formula, symmetry, system, theory, theoretical electronic band gap [eV], measured
ordered ZnSe0.8Te0.2, "I-4m2, no. 119", -, PBEsol0, 2.56, -
ScY2Al3N6, "P3m1, no. 156", -, r²SCAN, 2.82, -
ordered PbS0.25Se0.75, "Imma, no. 74", -, HSE, 0.73, -
SnSi6C7, "R3m, no. 160", -2% biaxial strain in the (11-20) plane, GGA-PBE, 0.35, -
Na3AsP2H18, "P-3m1, no. 164", -0.75% biaxial strain in the (10-10) plane, GGA-PBE, 0.00, -
zirconium disulfide, -, "2D sheet, +0.75% uniaxial strain along a shortest lattice vector", LDA, 0.97, -
zinc-blende lithium chloride, -, -, PBE0@PBE, 7.98, LiCl (Fm-3m): band gap = 9.4 eV
Cd6SeTe5, "P-3m1, no. 164", -, HSE, 0.00, -
cubic Ba2BiTaO6, Fm-3m, +2% uniaxial strain along [001], HSE06@PBE, 3.81, "Ba2BiTaO6 (R-3): band gap = 3.2 eV (film, 40 nm, optical absorption)"
silver aluminum telluride, "I-42d, no. 122", +0.75% biaxial strain in the (001) plane, HSE06@PBE, 1.83, unstrained AgAlTe2 (I-42d): band gap = 2.27 eV
Ta4Co7Cu, "C2/m, no. 12", -, revPBE, 0.00, -
Sn2GeSi3N8, "Pm, no. 6", -3.6% uniaxial strain along [001], HSE06@PBE, 3.20, -